First-principles data

alpha-Ta5Si3 (I4/mcm), -0.8% biaxial strain in the (001) plane / PET-OMat-S (machine-learned potential) / average volume per atom 15.9 Å^3/atom [measured: unstrained Ta5Si3 (I4/mcm): volume 15.44 Å³/atom (diffraction)]
cubic BaZrO3 (Pm-3m), at 3 GPa / DFT (PBE) / cell parameter a 4.204 Å / ρ 6.180 g/cm^3 / average nearest-neighbor distance ⟨dNN⟩ 2.276 Å / minimum first-shell distance around O 2.102 Å / maximum first-shell O–neighbour separation r_max 2.102 Å / volume change -1.899 % [measured: BaZrO3 (Pm-3m) at ambient pressure: density 6.26 g/cm³ (pycnometry); BaZrO3 (cubic perovskite, Pm-3m) at ambient pressure: a = 4.193 Å]
KLaTa2O6 (P4/mmm) / HSE03 / calculated band gap 0.00 eV
Zn6SeTe5 (P3m1), [1-100] axis strained uniaxially by +1% / vdW-DF-cx / average volume per atom 27.5 Å^3/atom
ScAlN2 (R-3m), +3% uniaxial strain along [11-20], other dimensions held / rSCAN / hole conductivity effective mass (directional harmonic mean) 0.479 m_0 / strain energy 12.24 meV atom⁻¹ / σ (uniaxial, tension positive) 13.30 GPa
half-Heusler ScPdSb / r2SCAN+rVV10 (remark: without LO-TO splitting) / highest-frequency Γ mode without LO–TO splitting 218 cm^-1
ordered Sc0.6In0.2Ga0.2N (I4mm), +1% uniaxial deformation along [001], cell otherwise fixed / revPBE / calculated band gap 0.48 eV
Co2Ni2Cu4Al7 (P3m1), (0001)-plane biaxial strain: -3.6% / EAM (force field) (remark: doubtful: it relaxed to a cell whose proportions differ from the given one's by over 8%) / strain energy 20.50 meV atom⁻¹ / average in-plane normal stress (+ tensile, − compressive) -5.726 GPa
Ruddlesden-Popper distrontium titanate (I4/mmm), [100] axis strained uniaxially by -1% / PET-OMat-S (machine-learned potential) / average volume per atom 13.9 Å^3/atom [measured: unstrained Sr2TiO4 (I4/mmm): volume 13.58 Å³/atom (diffraction)]
ordered Mg0.5Zn0.5O (Pmc21) / MACE-MPA-0+D3(BJ) (machine-learned potential) / energy relative to the Pmn21 ordering -4.655 meV atom⁻¹
MgFeO3 (R-3), (0001)-plane biaxial strain: +2% / DFT (PBEsol) / magnetization M 0.40 μB per atom
TiSnNbTe6 (Cm) / rev-vdW-DF2 (remark: doubtful: it includes the strain energy of another functional's geometry) / ΔHf -0.37 eV/atom
cubic disilver oxide (Pn-3m) / r2SCAN meta-GGA / average volume per atom 17.9 Å^3/atom [measured: volume 17.50 Å³/atom (diffraction)]
Li2AsPS6 (Cm), +2% biaxial strain in the (100) plane / GW (G0W0@PBE) / calculated band gap 2.96 eV
Ca2AlTaO6 (P4/mmm) / SevenNet-l3i5+D3(BJ) (machine-learned potential) (remark: without LO-TO splitting) / highest-frequency Γ mode without LO–TO splitting 815 cm^-1
Cs2ZnS2O6 (R-3m) / DFT (PBEsol) / average volume per atom 16.5 Å^3/atom
WMoS3Se (P3m1) / PBE+D3(BJ) / bulk modulus 62 GPa
Fe3N4 (Fd-3m) / r2SCAN meta-GGA / magnetization M 0.50 μB per atom
PtCoNi2Si4 (Pm) / SevenNet-0 (machine-learned potential) (remark: doubtful: it relaxed to a cell whose proportions differ from the given one's by over 8%) / bulk modulus 171 GPa
MgTe (P63mc), at 1.5 GPa / DFT (PBE) / CBM effective mass 0.18 m_0
elemental antimony (Sb) (Pm-3m) / DFT (PBEsol) (remark: doubtful) / ρ 7.033 g/cm^3 / average nearest-neighbor distance ⟨dNN⟩ 3.063 Å / average distance from the Sb site to its 6 nearest neighbors 3.063 Å [measured: Sb (R-3m): density 6.62 g/cm³ (as-cast)]
Pb3HfZr2O9 (P3m1), +1.5% biaxial strain in the (0001) plane / LAK / strain energy 5.479 meV atom⁻¹ / average in-plane normal stress (+ tensile, − compressive) 4.135 GPa
C54 TiSi2 (Fddd), +1% biaxial strain in the (001) plane / DFT (PBE) / maximum first-shell Si–neighbour separation r_max 2.826 Å / (001) out-of-plane strain -0.238 %
GeSb2Se4 (I-4m2) / DFT-LDA / average volume per atom 25.0 Å^3/atom
ordered Ge0.25Si0.75C (P3m1), [0001] axis strained uniaxially by -1.5% / DFT (PBEsol) / CBM effective mass 0.35 m_0
CoCuAl4 (P4/mmm) / revPBE / density of electronic states g(E) within roughly 0.2 eV on either side of the Fermi level 0.500 states/eV per atom
ordered NaLiSe0.5Te0.5 (P4mm) / DFT-LDA / CBM effective mass 0.26 m_0
zinc germanium dinitride (ZnGeN2) (R3m) / r2SCAN meta-GGA / average volume per atom 11.6 Å^3/atom [measured: ZnGeN2 (Pna21): volume 11.40 Å³/atom (diffraction)]
ordered CuCl0.5Br0.5 (P3m1) / DFT-LDA / CBM effective mass 0.15 m_0
MgCuPI (R3m) / PBE+D3(BJ) / calculated band gap 0.00 eV
Ca3CdO4 (Cmmm), [100] axis strained uniaxially by -1.5% / PET-OMAD-S (machine-learned potential) / lowest ω_opt(Γ) (< 0 if imaginary) 110.5 cm^-1
SrFe2P4O14 (P-1), (001)-plane biaxial strain: -1.5% / vdW-DF-cx (remark: not the ground state) / magnetization M 0.48 μB per atom